{"compound": "Br6 Cs1 Rb1 Te1", "space_group": "F4̄3m", "method": "GGA-PBEsol", "volume [Å³/atom]": 35.2}
{"compound": "(112̄0)-oriented sodium chromium disulfide surface", "space_group": "P3̄m1", "system": "7.0 Å thick", "method": "LDA", "largest spin moment on one atom [μB]": 2.854}
{"compound": "(101̄0)-oriented Al2 Cu1 surface", "space_group": "P3̄m1", "system": "10.0 Å thick", "method": "GGA-PBE", "surface energy [J/m2]": 1.06}
{"compound": "Ni2 O4 Zn1", "space_group": "I4₁/a", "method": "GGA-PBEsol", "density of states within about 0.4 eV of the Fermi level [states/eV per atom]": 0.492, "spin polarisation near the Fermi level [%]": 81.03, "largest spin moment on one atom [μB]": 0.747}
{"compound": "thiospinel CuCr₄FeS₈", "method": "r²SCAN", "remark": "not the ground state", "density of states within about 0.4 eV of the Fermi level [states/eV per atom]": 0.420, "spin polarisation near the Fermi level [%]": 5.05, "largest spin moment on one atom [μB]": 3.390, "expt.": "ordered moment 3.06 μB (powder, for Fe, neutron diffraction)"}
{"compound": "(0 1 0)-oriented ordered In₀.₅Ga₀.₅N surface", "space_group": "Pmc2₁", "system": "5.8 Å thick", "method": "PBE0@PBE", "ionization energy [eV]": 6.36}
{"compound": "TiCo6Si3Ge3", "space_group": "P3m1", "method": "rSCAN", "remark": "doubtful: it includes the strain energy of another functional's geometry", "energy of formation [eV/atom]": -0.29}
{"compound": "(1 1 1)-oriented cubic strontium chloride surface", "system": "8.0 Å thick", "method": "GGA-PBEsol", "remark": "doubtful", "mean distance to the nearest neighbour [Å]": 2.982, "shortest distance between two atoms [Å]": 2.962}
{"compound": "α-quartz germanium dioxide", "space_group": "P3₂21", "system": "Va_O[0], supercell of 27 atoms", "method": "LDA", "mean outward shift of the defect site's first shell of neighbours [Å]": -0.260, "largest shift of a host atom [Å]": 0.342}
{"compound": "ordered ZnS₀.₂₅Se₀.₅Te₀.₂₅", "space_group": "P3m1", "method": "r2SCAN+rVV10", "volume [Å³/atom]": 23.0}
{"compound": "ordered InTe₀.₅Se₀.₅", "space_group": "R3m", "system": "sheet, N = 3 layers", "method": "PBEsol+D3", "calculated smallest direct gap [eV]": 0.540}
{"compound": "ordered Sn₀.₂₅Si₀.₇₅", "space_group": "Fmm2", "method": "r²SCAN", "density [g/cm³]": 3.408, "mean distance to the nearest neighbour [Å]": 2.420, "lattice constant a [Å]": 4.026, "lattice constant b [Å]": 9.647, "lattice constant c [Å]": 10.18, "mean distance from Si to its 4 nearest neighbours [Å]": 2.450}